Computed values

When AuCaSb (space group P6_3mc, No. 186) (under uniaxial strain of -1.2% in the [1-100] direction) is calculated with PET-OMat-S (machine-learned potential), the volume per atom is 25 Å³ per atom. Experimentally, unstrained AuCaSb (P63/mmc) has a volume of 23.85 Å³/atom (diffraction). We ran r2SCAN on InAl4N2As3 (space group R3m) (on the lattice of InAl4N2P3) (remark: without LO-TO splitting) and found that its highest-frequency Γ mode without LO–TO splitting is 756 1/cm.